## Li2NiZrO4 (space group C2/m), -2.4% uniaxial strain along [010]
PBE+U results
largest local spin magnetic moment μ$_{spin}$: 1.778 Bohr magnetons

## monoclinic HfTiV$_{2}$O$_{8}$ (space group Cm), +2.4% biaxial strain in the (010) plane
DFT (PBEsol) results
largest local spin magnetic moment μ$_{spin}$: 0.798 Bohr magnetons
E$_{strain}$: 11.27 meV atom⁻¹
average in-plane stress (tensile positive): 6.238 GPa

## monoclinic Cr$_{3}$Fe$_{2}$PdO$_{8}$ (space group C2/m)
PBE+U results
largest local spin magnetic moment μ$_{spin}$: 3.720 Bohr magnetons

## hexagonal CsCuI$_{3}$ (space group P6$_{3}$/mmc), on the lattice of CsMnI3
HSE06 hybrid DFT results
largest local spin magnetic moment μ$_{spin}$: 0.264 Bohr magnetons

## orthorhombic CaCr$_{2}$CGe (space group Cmcm)
DFT (PBE) results
largest local spin magnetic moment μ$_{spin}$: 0.000 Bohr magnetons

## orthorhombic Cs$_{2}$Li$_{3}$CrO$_{4}$ (space group Ibam)
PBE+U results
largest local spin magnetic moment μ$_{spin}$: 2.840 Bohr magnetons

## tetragonal Cs$_{2}$Mn$_{4}$Zn$_{2}$O$_{7}$ (space group P4$_{2}$/mnm)
PBE+U results
largest local spin magnetic moment μ$_{spin}$: 4.540 Bohr magnetons

## MnTe, sheet, on the lattice of CuTe
HSE03 results
largest local spin magnetic moment μ$_{spin}$: 3.799 Bohr magnetons

## orthorhombic VTaO$_{4}$ (space group Cmc2$_{1}$)
PBE+U results
largest local spin magnetic moment μ$_{spin}$: 1.857 Bohr magnetons

## Ba3V3C2O12 (space group P-62m)
r2SCAN meta-GGA results
largest local spin magnetic moment μ$_{spin}$: 1.640 Bohr magnetons

## orthorhombic Sr$_{4}$IrNiO$_{8}$ (space group Cmmm)
r2SCAN meta-GGA results
largest local spin magnetic moment μ$_{spin}$: 1.730 Bohr magnetons

## orthorhombic Na$_{2}$NiVF$_{7}$ (space group Imma)
r2SCAN meta-GGA results
largest local spin magnetic moment μ$_{spin}$: 1.860 Bohr magnetons

## SbInNi2O6 (space group R3), +3% biaxial strain in the (0001) plane
DFT (PBEsol) results
largest local spin magnetic moment μ$_{spin}$: 1.395 Bohr magnetons
E$_{strain}$: 16.55 meV atom⁻¹
average in-plane stress (tensile positive): 8.265 GPa
experiment: unstrained SbInNi2O6 (trigonal corundum-related Ni3TeO6 type, R3): ordered moment = 1.89 μB (for Ni, 1.7 K, neutron powder diffraction)

## trigonal AgZnVF$_{6}$ (space group P$\bar{3}$1c)
PBE+U results
largest local spin magnetic moment μ$_{spin}$: 1.890 Bohr magnetons

## monoclinic FeCl$_{2}$ (space group C2/m), +1.5% uniaxial strain along [010], other dimensions held
rev-vdW-DF2 results
remark: not the ground state
largest local spin magnetic moment μ$_{spin}$: 3.449 Bohr magnetons
experiment: unstrained FeCl2 (R-3m): ordered moment = 4.5 μB (for Fe)

## Co3Ag3Sn2 (space group Pmm2), -2% biaxial strain in the (100) plane
DFT (PBE) results
remark: doubtful: the k-mesh, or the interpolation on it, may be too coarse
largest local spin magnetic moment μ$_{spin}$: 1.528 Bohr magnetons